{"compound": "Sr₁₆MnGe₁₅O₄₈", "space_group": "Fm-3m, #225", "method": "r2SCANh", "enthalpy of formation [eV per atom]": -2.5}
{"compound": "CaGaSn", "space_group": "P6₃/mmc, #194", "method": "r2SCAN meta-GGA", "mean atomic volume [Å^3/atom]": 26}
{"compound": "Li2Ga7", "space_group": "R3m", "method": "r2SCAN meta-GGA", "mean atomic volume [Å^3/atom]": 19}
{"compound": "K2CuF4", "space_group": "Cmce", "method": "r2SCAN+U+rVV10", "remark": "the magnetic order is undecided", "magnetization M [μB per atom]": 0.1}
{"compound": "BaPbTi2O6", "space_group": "Pmm2", "method": "HSE06 hybrid DFT", "mean atomic volume [Å^3/atom]": 13}
{"compound": "lanthanum diselenide (LaSe₂)", "space_group": "P2₁/c, #14", "method": "HSE06 hybrid DFT", "theoretical smallest valence-to-conduction band separation at the same k-point [eV]": 1.25, "theoretical E_g^SOC [eV]": 0.66, "measured": "LaSe2 (P21/c): band gap = 1.06 eV (film, optical transmission)"}
{"compound": "Mg8Hg3SnSe12", "space_group": "P1", "method": "HSEsol", "enthalpy of formation [eV per atom]": -1.0}
{"compound": "NaAg₈Al₄", "space_group": "I4/mmm, #139", "method": "r2SCAN meta-GGA", "modulus of elasticity in shear [GPa]": 34, "Young's modulus [GPa]": 91}